DFT results

Within r²SCAN, La2RhIrAs2O2 (space group P-4m2) is found to have an unscreened Drude ħω_p of 3.15 eV, a minimum principal-axis bare plasma energy ħω_p,min of 0.50 eV, an energy of the lowest plasmon mode of 14.60 eV, a solar absorptance α_s (opaque) of 63 %, a fraction of daylight transmitted by a 10-nm-thick film of 42 % and a width of the hyperbolic region of 0.47 eV.
Within r²SCAN, LaCo2Al10 (space group Cmcm) is found to have an unscreened Drude ħω_p of 2.71 eV, a minimum principal-axis bare plasma energy ħω_p,min of 2.59 eV, an energy of the lowest plasmon mode of 15.74 eV, a solar absorptance α_s (opaque) of 38 %, a fraction of daylight transmitted by a 10-nm-thick film of 14 % and a width of the hyperbolic region of 0.00 eV.
Within r²SCAN, ScNiSn2 (space group Cmcm) is found to have a density of states at the Fermi level of 0.44 per eV per atom.
SrAg3Se3 (space group R-3) was studied in r2SCAN+rVV10, where its intensity reflection coefficient at 450 nm equals 20 %, its intensity reflection coefficient at 550 nm equals 13 %, its intensity reflection coefficient at 633 nm equals 9 % and its intensity reflection coefficient at 650 nm equals 8 %.
As measured, MoS2 (P63/mmc) has a hole mass of 0.8 m_e (2H, in the basal plane, 20 K, ARPES). MoS2 (space group P63/mmc) was studied in r2SCAN+rVV10, where its valence-band hole effective mass within the ab plane equals 1.2 m0 and its m_h* along c equals 0.73 m0.
Within r²SCAN, CaLaPdGa (space group Amm2) is found to have a Ca 3d partial density of states at the Fermi level per eV per Ca atom of 0.45, a La 5d partial density of states at the Fermi level per eV per La atom of 1.14, a La 4f partial density of states at the Fermi level per eV per La atom of 0.13, a Pd 4d partial density of states at the Fermi level per eV per Pd atom of 0.19, a Ga 4s partial density of states at the Fermi level per eV per Ga atom of 0.030 and a Ga 4p partial density of states at the Fermi level per eV per Ga atom of 1.06.
Pb2HIO6 (space group P1) was studied in r²SCAN, where its electron effective mass along a direction 11° from [001] equals 0.96 m0, its effective electron mass at 14° to the b* axis equals 1.1 m0 and its effective mass of electrons at an angle of 9° to the normal of the (100) plane equals 1.3 m0.
Ce2PaO6 (space group P-3m1) was studied in r²SCAN, where its mean Ce Bader volume equals 15.9 Å³, its mean Pa Bader volume equals 14.9 Å³ and its mean O Bader volume equals 12.8 Å³.
C8H7NdO9 (space group P-1) was studied in r2SCAN+rVV10, where its effective mass of electrons at an angle of 6° to [1−11] equals 1.8 m0, its effective mass of electrons at an angle of 21° to [10−1] equals 4.2 m0 and its effective electron mass along a direction 14° from [010] equals 7.5 m0.
Hf7Co2As2 (space group Imm2) was studied in r²SCAN, where its minimum Hf–Co interatomic distance equals 2.52 Å and its minimum Hf–As interatomic distance equals 2.75 Å.
Rb5LaO4 (space group Pmmn) was studied in HSE, where its computed E_g equals 2.80 eV.
La2CrO5 (space group Pnma) was studied in r2SCAN+U, where its net magnetization equals 0.00 μ_B/atom.